Simulation summary

Experiment gives FeB (Pnma) a = 5.505 Å (powder XRD, on the paper's own axes). Experiment gives unstrained FeB (orthorhombic, Pnma) a density of 6.73 g/cm³. When iron monoboride (Pnma) (+1% biaxial strain parallel to (010)) is calculated with PBEsol, the lattice constant a is 5.373 Å, the lattice constant b is 2.907 Å, the lattice constant c is 3.998 Å, the density is 7.091 g/cm³, the mean distance to the nearest neighbour is 1.951 Å and the shortest distance from Fe to its first shell of neighbours is 2.118 Å.